HSE06 gives F4 Fr2 Ni1 (I4/mmm) a theoretical band gap of 4.77 eV. optPBE-vdW gives an Ag7 Pd5(1 0 0) slab (C2/m) (12.9 Å film) a DOS near EF (about ±0.2 eV) of 0.424 states/eV per atom. PBEsol predicts that the (001) surface of Rh2AsSb (P21/c) (8.7 Å film) has a work function of 4.69 eV. r2SCAN+D3(BJ)-ATM predicts that SrBiO3 (R-3) has a theoretical band gap of 0.86 eV. PBEsol predicts that the (110) surface of CaC4O4 (I41/amd) (4.9 Å film) has a surface energy per unit area of 0.35 J/m^2. r2SCAN+D4 gives a neutral F vacancy in AgCuF6 (P312) (24-atom cell) a total magnetization of the cell of 1 μ_B and a maximum atom-resolved spin moment of 1.054 μ_B. r2SCAN predicts that Sc_Al (6-fold site) in Al3 Pt2 (P3̄m1) (1 in 18) has a ΔE_sub of 0.10 eV. rev-vdW-DF2 gives S2 Se2 Sn3 Ta1 Te4 (Pm) an optical reflectivity at a wavelength of 589 nm of 41.24 %, a n(589 nm) of 2.756, an absorption index k at 589 nm of 2.157, a n(193 nm) of 1.174 and an absorption index k at 193 nm of 2.154. HSE06 predicts that H substituting for O in Zr3O (P6322) (1 in 6) has a ΔE_sub of 5.28 eV. r2SCAN gives ordered YbNi₂As₁.₅P₀.₅ (Amm2) a density of 9.046 g/cm3, an avg. NN distance rNN of 2.421 Å, an a of 5.639 Å, a b lattice parameter of 5.604 Å, a c of 9.720 Å and a mean bond length at the P site for 5-fold coordination of 2.257 Å. r2SCAN gives Al1 Cu1 Ti6 (P6̄m2) an a of 5.660 Å and a c of 4.633 Å. GFN1-xTB (tight binding) gives Nb1 O12 Ti5 (C2/m) a DOS near EF (about ±0.4 eV) of 0.546 states/eV per atom. MACE-MPA-0 (machine-learned potential) predicts that neutral Cuᵢ in Ba1 O6 Pb1 Zr2 (Cm) (30-atom cell, from the pure elements) has a defect formation energy of 1.87 eV. PBEsol gives an Al4 Ge2 Ni1 Y1(112̄0) slab (R3̄m) (10.2 Å film) a DOS near EF (about ±0.2 eV) of 0.331 states/eV per atom. r2SCAN gives La_Ba in Au2 Ba1 Ca2 (Cmc2₁) (1 in 6) a ΔE_sub of 0.17 eV. HSE06+D3(BJ) gives neutral Se_Ta in Nb2 Se8 Ta1 W1 (Pmm2) (48-atom cell, from the pure elements) (remark: doubtful: it includes the strain energy of another functional's geometry) a defect formation energy of 3.54 eV. HISS gives an anti-Ruddlesden-Popper Na₄OI₂(1 0 0) slab (6.9 Å film) a CBM depth below vacuum of 2.00 eV. HSE06 predicts that a film with its surfaces parallel to the (0001) planes of Mo2 Ti2 V1 (about 14 Å thick (on the ordered crystal's own axes), with Nb for the outermost Ti) has a work function of 3.45 eV. HSE06 predicts that a double perovskite Sr₂CeIrO₆(0 1 0) slab (11.7 Å film) (remark: doubtful) has a CBM depth below vacuum of 3.81 eV. r2SCAN gives a B2 Ru1 Ti2(1 0 0) slab (P4/mbm) (8.7 Å film) an avg. NN distance rNN of 2.093 Å, a film thickness measured between the outermost atomic centers of 7.755 Å and a closest atom–atom distance of 1.741 Å. HSE06 predicts that an Au2 Ba1 Mg1 Zn1(1 0 0) slab (I4̄m2) (8.7 Å film) (remark: doubtful: it includes the strain energy of another functional's geometry) has a surface energy per unit area of 0.72 J/m^2. r2SCAN gives a film with its surfaces parallel to the (112̄0) planes of gadolinium diboride (about 8 Å thick) a total magnetic moment per atom of 2.46 Bohr magnetons per atom. r2SCAN predicts that neutral Fe_V (site 2 of 3) in Fe1 Mo1 V6 (P4/mmm) (32-atom cell) has a DOS near EF (about ±0.4 eV) of 0.922 states/eV per atom. PBEsol+SOC predicts that a Co1 Ni1 Si1(0 0 1) slab (Pnma) (3.5 Å film) has a total magnetic moment per atom of 0.28 Bohr magnetons per atom. EAM (force field) gives the (010) surface of W5Ag (Cmmm) (13.9 Å film) a surface energy per unit area of 3.35 J/m^2. HSE06 predicts that In_Sc (8-fold site) in Ge3 Sc5 (P6₃/mcm) (1 in 20) has a DOS near EF (about ±0.4 eV) of 0.411 states/eV per atom. PBEsol gives Ba2ZnO3 (C2/c) an atomic volume of 17.0 Å3/atom. In experiments on it, the volume is 17.36 Å³/atom (diffraction). vdW-DF gives AgFe2GaTe4 (I-42m) a maximum atom-resolved spin moment of 3.227 μ_B. r2SCAN gives N4 Y3 Zr2 (P3̄m1) an a of 3.358 Å and a c of 14.04 Å. HSE06 predicts that a 2D slab of Ge1 Ni5 S2 (I4/mmm) (2 layers) has a work function of 5.49 eV. r2SCAN predicts that neutral Vac_Ge (site 3 of 7) in ordered Sn₀.₅Ge₀.₅ (R3m) (42-atom cell) has a mean radial displacement of the defect's first coordination shell (positive outward) of -0.578 Å and a maximum change in position of a host atom of 1.895 Å. r2SCAN+rVV10 predicts that Cr substituting for V in BaV2P2 (I4/mmm) (1 in 10) has a ΔE_sub of 0.84 eV.